Computed values

## wurtzite aluminum arsenide [No. 186]
LAK results
lowest optical phonon at the zone centre (negative if imaginary): 84.52 cm⁻¹

## WMoO6 [P21/m], P21/m order with 33% unlike pairs
HSE06@PBE results
calculated band gap: 2.83 eV

## BaSrTi2O6 [Cm], -0.5% uniaxial strain along [010]
DFT (PBEsol) results
energy relative to the unstrained cell: 0.237 meV/atom
uniaxial stress, positive in tension: -1.187 GPa

## Mg2STe [P3m1]
DFT (PBE) results
volume: 28.3 Å³ per atom

## TaNbN2 [No. 156], -2% uniaxial strain along [11-20]
PET-MAD-S 1.6 (machine-learned potential) results
energy relative to the unstrained cell: 5.824 meV/atom
uniaxial stress, positive in tension: -9.015 GPa

## NiPS4 [No. 12]
rVV10 results
density: 3.094 g/cm³
mean distance to the nearest neighbour: 2.109 Å
lattice constant a: 10.81 Å
lattice constant b: 7.325 Å
lattice constant c: 5.908 Å
β of the conventional cell: 90.66 °

## stishovite (silicon dioxide) [No. 136], +3% uniaxial strain along [100]
GW (G0W0@PBE) results
calculated smallest direct gap: 7.771 eV
expt.: unstrained SiO2 (P42/mnm): optical gap 8.75 eV (single crystal, 290 K, optical absorption threshold)

## KLiSe [No. 129], +0.8% uniaxial strain along [100]
DFT (PBE) results
energy relative to the unstrained cell: 0.199 meV/atom
uniaxial stress, positive in tension: 0.310 GPa